Within r²SCAN+rVV10, Re substituting for Sn in 4H-SnS2 (space group P63mc) (1 in 8) is found to have a substitution energy of 1.15 eV.
A Sr substitutional on Ca (4-fold site) in Ca₅Ga₃ (space group Fmmm, orthorhombic) (1-in-20 replacement) was studied in r2SCAN, where its lattice constant a equals 11.23 Å, its lattice constant b equals 11.23 Å, its lattice constant c equals 14.90 Å, its mean distance from the doped site to its 4 nearest neighbours equals 3.273 Å and its change in volume per atom equals 0.807 %.
Bi2Se2Te (space group C2/m) was studied in revTPSS, where its theoretical band gap equals 0.91 eV. When Bi2Se2Te (alloy, R-3m) is measured, the band gap is 0.25 eV (ARPES at 10-80 K).
Ba substituting for La in LaTaO4 (space group Cmc21) (1 in 4) was studied in r2SCAN, where its substitution energy equals 4.10 eV.
Within PBEsol, In₂GaTe₃ (space group C2/m, monoclinic) is found to have an energy of formation of -0.26 eV per atom.
LaB₂C (space group R3̄m, rhombohedral) was studied in SOGGA, where its volume equals 12.5 Å³ per atom.
Within PBEsol, the (100) surface of Ti6IrCo (space group I4/mmm) (4.3 Å film) is found to have a work function of 4.10 eV.
Within HSE06, a W substitutional on Mn in orthorhombic MnAl₆ (1-in-4 replacement) is found to have a density of states within about 0.4 eV of the Fermi level of 0.227 states/eV per atom.